Calculated properties

When Ga₃Au (Fm3̄m) is calculated with LDA, the electronic DOS in a window of about ±0.2 eV centered on the Fermi energy is 0.321 states/eV per atom and the avg. Fermi velocity v_F is 11.16 10⁵ m/s. When GePbCSn (R3m) is calculated with rev-vdW-DF2, the E_f is 0.81 eV per atom. When a free-standing 2D crystal of Sn₃ZrS₈ is calculated with HSE06@PBE, the calculated energy band gap is 1.70 eV. When calcite-type scandium borate (R3̄c) (+3.6% biaxial strain in the (0001) plane) is calculated with mBJ, the calculated energy band gap is 5.04 eV. We ran GGA-PBEsol on InN (indium(III) nitride) (+0.75% biaxial strain in the (10-10) plane) (remark: without LO-TO splitting) and found that its highest-frequency Γ mode without LO–TO splitting is 554 cm-1. Measurements on InN (F-43m) find a highest zone-centre phonon of 457 cm⁻¹ (film, Raman scattering). We ran GGA-PBE on CdMgSTe (R3m) and found that its volume is 29.5 Å^3/atom. We ran SevenNet-0 (machine-learned potential) on NbTaLi₂O₆ (R3̄) and found that its polycrystalline shear modulus in the Voigt-Reuss-Hill approximation is 81.18 GPa, its Young's modulus E in the Hill approximation is 200.5 GPa, its c11 is 227.1 GPa, its c12 is 47.60 GPa, its c13 is 89.35 GPa and its c33 is 235.0 GPa. We ran r²SCAN on Al₃Ru₂Ti₃ (Pmm2) (+1.6% uniaxial strain along [100], other dimensions held) and found that its net magnetic moment μ is 0.22 μB per atom.